Computed values

Ni2AgSn2 intermetallic in #156
functional: DFT-PBEsol
volume: 16.6 Å³ per atom

ordered BaAl2Si1.5Ge0.5 in #115
functional: DFT-HSE06
theoretical band gap: 0.00 eV

C1 Hf2 N1 Ti2 in #65
functional: r2SCAN+SOC
formation energy: -1.08 eV per atom

SrCu5 intermetallic in #216, in the SrAu5 lattice
functional: DFT-PBEsol
remark: without LO-TO splitting
highest zone-center phonon frequency: 117 cm⁻¹

strontium tantalum oxide Sr2Ta2O7 in #12
functional: DFT-r2SCAN
lowest optical phonon at the zone centre (negative if imaginary): 74.37 cm⁻¹
mean lattice thermal conductivity at 300 K: 3.286 W/(m K)
mean lattice thermal conductivity at 300 K with a single isotope of each element: 3.288 W/(m K)

As1 Se1 in #12, in the AuSe lattice
functional: DFT-HSE06
theoretical band gap: 0.00 eV
lab value: unstrained As1 Se1 (amorphous): optical gap = 2.0 eV (approximate)

C1 Ir1 La1 Si1 in #129
functional: optB88-vdW
density of states within about 0.2 eV of the Fermi level: 0.179 states/eV per atom

perovskite LaScO3, +1.6% (001) biaxial strain
functional: DFT (LDA)
volume: 13.0 Å³ per atom
lab value: unstrained LaScO3 (Pnma): volume = 13.31 Å³/atom (diffraction)

titanium tungsten silicide TiWSi in #129, in the TiVSi lattice
functional: MS2
density of states within about 0.2 eV of the Fermi level: 0.515 states/eV per atom

rock-salt SrO, at 16 gigapascals
functional: DFT-r2SCAN
remark: doubtful
hole mass (harmonic mean over directions): 0.962 m_e

SrPb4SeS4 in Imm2
functional: MACE-MPA-0 (machine-learned potential)
formation energy: -0.87 eV per atom

N2 Si1 Zn1 in #160
functional: MACE-MPA-0 (machine-learned potential)
bulk modulus: 163 GPa